DFT results

At the HSE06 hybrid DFT level, LaTlSSe (space group R3m, rhombohedral) shows a lattice parameter a of 4.343 Å, a c-axis length of 22.79 Å, a crystallographic density D_x of 6.080 g/cm³, a nearest-neighbor distance averaged over all atoms of 3.020 Å and a mean separation ⟨d⟩ between selenium and its 6 closest neighbors of 3.161 Å.

When TiCoSb (F-43m) is measured, a = 5.883 Å (C1b half-Heusler, X-ray powder diffraction). At the r2SCAN meta-GGA level, half-Heusler TiCoSb (space group F-43m) shows a lattice parameter a of 5.853 Å, a crystallographic density D_x of 7.572 g/cm³, a nearest-neighbor distance averaged over all atoms of 2.534 Å, a shortest Co–neighbor distance in the first coordination shell of 2.534 Å and a longest Co bond length in the first coordination shell of 2.534 Å.

In experiments on NiSnF6 (R-3) at ambient pressure, a = 5.15 Å (powder, uncertain last digit). At the HSE06 hybrid DFT level, NiSnF6 (space group R-3, rhombohedral) (under 10 GPa) shows a lattice parameter a of 4.755 Å, a c-axis length of 13.70 Å, a crystallographic density D_x of 5.409 g/cm³, a nearest-neighbor distance averaged over all atoms of 1.953 Å, a shortest Sn–neighbor distance in the first coordination shell of 1.952 Å and a longest Sn bond length in the first coordination shell of 1.952 Å.

According to r2SCAN meta-GGA, NbIrCo (space group P6_3/mmc, hexagonal) (uniaxial strain ε = +1.2% along [11-20]) has a lattice parameter a of 4.229 Å, a c-axis length of 5.333 Å, a crystallographic density D_x of 13.72 g/cm³, a nearest-neighbor distance averaged over all atoms of 2.514 Å, a shortest Co–neighbor distance in the first coordination shell of 2.438 Å and a longest Co bond length in the first coordination shell of 2.805 Å.

At the r2SCAN meta-GGA level, CoAlSi (space group P4/nmm) shows a lattice parameter a of 3.792 Å, a c-axis length of 5.448 Å, a crystallographic density D_x of 4.833 g/cm³, a nearest-neighbor distance averaged over all atoms of 2.381 Å and a mean separation ⟨d⟩ between silicon and its 10 closest neighbors of 2.556 Å.

According to r2SCAN meta-GGA, ordered Mg0.2Zn0.8S0.6Te0.4 (space group R3m, rhombohedral) has a lattice parameter a of 4.042 Å, a c-axis length of 50.41 Å, a crystallographic density D_x of 4.450 g/cm³ and a nearest-neighbor distance averaged over all atoms of 2.428 Å.

At the r2SCAN meta-GGA level, RuPtO4 (space group Cmmm, orthorhombic) shows a lattice parameter a of 6.383 Å, a unit-cell parameter b of 6.392 Å, a c-axis length of 3.134 Å, a crystallographic density D_x of 9.356 g/cm³, a nearest-neighbor distance averaged over all atoms of 1.962 Å and a shortest Ru–neighbor distance in the first coordination shell of 1.942 Å.

According to r2SCAN meta-GGA, ordered Ag2ZnSiSe1.5S2.5 (space group P1, triclinic) (uniaxial strain ε = +1.5% along [100]) has a lattice parameter a of 6.600 Å, a unit-cell parameter b of 6.706 Å, a c-axis length of 8.018 Å, a crystallographic density D_x of 4.753 g/cm³, a nearest-neighbor distance averaged over all atoms of 2.293 Å and a shortest Ag–neighbor distance in the first coordination shell of 2.520 Å.

According to r2SCAN meta-GGA, ordered Ba0.5Sr0.5AgP (space group P-3m1, trigonal) (biaxial ε_∥ = -2.4%, (0001) plane) has a lattice parameter a of 4.348 Å, a c-axis length of 8.773 Å, a crystallographic density D_x of 5.811 g/cm³, a nearest-neighbor distance averaged over all atoms of 2.782 Å, a shortest Ba–neighbor distance in the first coordination shell of 3.396 Å and a longest Ba bond length in the first coordination shell of 3.415 Å.

In the lab, Ga (orthorhombic, Cmce) shows a density of 5.907 g/cm³ (293 K). At the DFT (PBEsol) level, Ga-III (space group I4/mmm, tetragonal) shows a lattice parameter a of 2.823 Å, a c-axis length of 4.451 Å, a crystallographic density D_x of 6.529 g/cm³ and a nearest-neighbor distance averaged over all atoms of 2.823 Å.

According to DFT (PBEsol), ZrTiPbO2 (space group Cmcm) has a lattice parameter a of 5.042 Å, a unit-cell parameter b of 11.87 Å, a c-axis length of 5.066 Å, a crystallographic density D_x of 8.287 g/cm³ and a nearest-neighbor distance averaged over all atoms of 2.284 Å.

According to r2SCAN+D3(BJ), ordered Hf3Te0.5Se1.5 (space group Amm2, orthorhombic) (biaxial ε_∥ = +1.5%, (001) plane) has a lattice parameter a of 5.122 Å, a unit-cell parameter b of 5.121 Å, a c-axis length of 17.13 Å, a crystallographic density D_x of 10.61 g/cm³, a nearest-neighbor distance averaged over all atoms of 2.776 Å and a shortest Te–neighbor distance in the first coordination shell of 2.898 Å.

At the r2SCAN meta-GGA level, B2NP (space group P-4m2, tetragonal) (under 6 GPa) shows a lattice parameter a of 2.880 Å, a c-axis length of 8.102 Å, a crystallographic density D_x of 3.291 g/cm³, a nearest-neighbor distance averaged over all atoms of 1.737 Å, a shortest N–neighbor distance in the first coordination shell of 1.661 Å and a longest N bond length in the first coordination shell of 1.675 Å.

According to r2SCAN meta-GGA, NiZnGa (space group Pmmm, orthorhombic) has a lattice parameter a of 2.591 Å, a unit-cell parameter b of 4.064 Å, a c-axis length of 4.207 Å, a crystallographic density D_x of 7.264 g/cm³ and a nearest-neighbor distance averaged over all atoms of 2.430 Å.

According to r2SCAN meta-GGA, GaBP2 (space group P-4m2, tetragonal) (uniaxial strain ε = +0.5% along [001]) has a lattice parameter a of 3.484 Å, a c-axis length of 5.169 Å, a crystallographic density D_x of 3.771 g/cm³, a nearest-neighbor distance averaged over all atoms of 2.115 Å, a shortest Ga–neighbor distance in the first coordination shell of 2.296 Å and a longest Ga bond length in the first coordination shell of 2.296 Å.

At the r2SCAN+D3(BJ) level, N2SeS2O2 (space group C2/c, monoclinic) (under 1 GPa) shows a lattice parameter a of 16.03 Å, a unit-cell parameter b of 4.365 Å, a c-axis length of 6.713 Å, a crystallographic density D_x of 2.905 g/cm³, a nearest-neighbor distance averaged over all atoms of 1.536 Å and a shortest Se–neighbor distance in the first coordination shell of 1.812 Å.

At the r2SCAN meta-GGA level, MgNi2AuN (space group P4/mmm) shows a lattice parameter a of 3.811 Å, a c-axis length of 4.135 Å, a crystallographic density D_x of 9.752 g/cm³, a nearest-neighbor distance averaged over all atoms of 2.096 Å and a mean separation ⟨d⟩ between magnesium and its 2 closest neighbors of 2.067 Å.

According to HSE06 hybrid DFT, ordered NaIn0.5Ga0.5Se2 (space group I-4, tetragonal) has a lattice parameter a of 6.645 Å, a c-axis length of 10.44 Å, a crystallographic density D_x of 3.938 g/cm³, a nearest-neighbor distance averaged over all atoms of 2.557 Å, a shortest Ga–neighbor distance in the first coordination shell of 2.415 Å and a longest Ga bond length in the first coordination shell of 2.415 Å.

In experiments on InP (cubic -43m, F-43m) at ambient pressure, the density is 4787 kg/m³. At the DFT (PBEsol) level, InP (space group I4/m, tetragonal) (under 2 GPa) shows a lattice parameter a of 10.11 Å, a c-axis length of 3.198 Å, a crystallographic density D_x of 5.923 g/cm³, a nearest-neighbor distance averaged over all atoms of 2.544 Å, a shortest In–neighbor distance in the first coordination shell of 2.844 Å and a longest In bond length in the first coordination shell of 3.198 Å.

According to r2SCAN meta-GGA, ordered Si0.5Ge0.125Sn0.375 (space group Cm, monoclinic) (uniaxial strain ε = -2% along [100]) has a lattice parameter a of 8.176 Å, a unit-cell parameter b of 8.289 Å, a c-axis length of 5.966 Å, a crystallographic density D_x of 4.445 g/cm³, a nearest-neighbor distance averaged over all atoms of 2.475 Å and a shortest Sn–neighbor distance in the first coordination shell of 2.561 Å.

According to DFT (PBEsol), BaSe2S (space group Cc, monoclinic) has a lattice parameter a of 10.86 Å, a unit-cell parameter b of 5.945 Å, a c-axis length of 7.898 Å, a crystallographic density D_x of 4.430 g/cm³, a nearest-neighbor distance averaged over all atoms of 2.519 Å and a lattice parameter β (conventional cell) of 105.8 deg.

At the r2SCAN meta-GGA level, ordered In0.25Ga0.75P0.75Sb0.25 (space group R3m, rhombohedral) shows a lattice parameter a of 4.056 Å, a c-axis length of 39.90 Å, a crystallographic density D_x of 4.721 g/cm³, a nearest-neighbor distance averaged over all atoms of 2.424 Å, a shortest Sb–neighbor distance in the first coordination shell of 2.556 Å and a longest Sb bond length in the first coordination shell of 2.643 Å.

At the r2SCAN meta-GGA level, YPdP (space group P63/mmc) (+2% biaxial strain in the (0001) plane) shows a lattice parameter a of 4.229 Å, a c-axis length of 7.426 Å, a crystallographic density D_x of 6.533 g/cm³, a nearest-neighbor distance averaged over all atoms of 2.650 Å, a shortest Pd–neighbor distance in the first coordination shell of 2.442 Å and a longest Pd bond length in the first coordination shell of 2.442 Å.

At the r2SCAN meta-GGA level, LuAgO (space group P4/nmm, tetragonal) shows a lattice parameter a of 3.773 Å, a c-axis length of 7.324 Å, a crystallographic density D_x of 9.517 g/cm³, a nearest-neighbor distance averaged over all atoms of 2.387 Å and a mean separation ⟨d⟩ between lutetium and its 4 closest neighbors of 2.172 Å.